Sr2Zn (I4/mmm) by DFT-r2SCAN → N(EF) 0.48 per eV per atom, unrenormalised electronic heat capacity coefficient 3.39 mJ/(mol K²)
Al2O3 (Pbcn), Ga on Al's site by r2SCAN with HSE06 band edges → trap level Et − Ev (2−/0) 7.27 eV, trap depth Ec − Et (2−/0) 0.22 eV
BeZn2O3 (Imm2), Be self-interstitial (Be_i), growth conditions most conducive to defect formation by r2SCAN with HSE06 band edges (remark: further charges may be stable) → ΔHf (EF = E_VBM + Eg/2) 0.80 eV
AuCeCsSe3 (Cmcm), Mössbauer signal from 197Au nuclei by r2SCAN+rVV10 → quadrupole splitting ΔEQ of Au -0.99 mm/s, electric field gradient Vzz at Au -9.33 ×10²¹ V/m², EFG asymmetry parameter η at the Au site 0.02
NaCaIrH6 (F-43m), at 300 K by DFT-r2SCAN → % of heat-carrying phonon scattering from 4ph processes 15
defect pyrochlore AgSbO3, with r2SCAN cell and atomic positions by G0W0 from r2SCAN, plus r2SCAN's shift by spin-orbit coupling → calculated VBM–CBM gap 2.6 eV; vs experiment: band gap = 2.3 eV (powder, spectroscopic ellipsometry)
InIrBaGe (P4/nmm) by DFT-r2SCAN → magnitude of the Ir quadrupole coupling constant 232 MHz, max. NQR freq. (Ir) 116 MHz
MgSm2Ge2 (P4/mbm) by DFT-r2SCAN → E above hull 0.0 meV/atom
SrAu2In4 (Cmmm) by DFT-r2SCAN → electric field gradient Vzz at Au -20.2 ×10²¹ V/m², EFG asymmetry parameter η at the Au site 0.04
V5Pd4Pt (P4/mmm) by DFT-r2SCAN → electric field gradient Vzz at Pt -0.59 ×10²¹ V/m², EFG asymmetry parameter η at the Pt site 0.00
IrNi2Fe (I-4m2) by r2SCAN with spin–orbit coupling → MAE per unit volume -0.17 MJ/m³, magnetic anisotropy ΔE -0.020 meV per magnetic atom
amorphous Ga2O3, Cu on Ga's site, mean over sites by DFT-HSE06 (remark: this method missed its lab check; a learned potential made the glass; only 3 of 6 sites gave a value; often inside a band) → unrelaxed charge transition level from E_VBM, -1 → -2 in the -1 geometry 5.19 eV, vertical charge transition level below the CBM, charge -1 to -2 -1.46 eV
FeV2O4 (Fd-3m) by r2SCANh → net magnetic moment μ 0.0 μ_B/atom; vs experiment: saturation moment per atom = 0.279 μB (spinel, 4.2 K)
Ca3Pt2 (R-3) by DFT-r2SCAN → electric field gradient Vzz at Pt -16.4 ×10²¹ V/m², EFG asymmetry parameter η at the Pt site 0.27
Zn2Pt4TiMg (P4/mmm) by DFT-r2SCAN → electric field gradient Vzz at Pt -14.5 ×10²¹ V/m², EFG asymmetry parameter η at the Pt site 0.42
In3Sr4Si (Pmm2) by DFT-r2SCAN → electric field gradient Vzz at Si 2.72 ×10²¹ V/m², EFG asymmetry parameter η at the Si site 0.88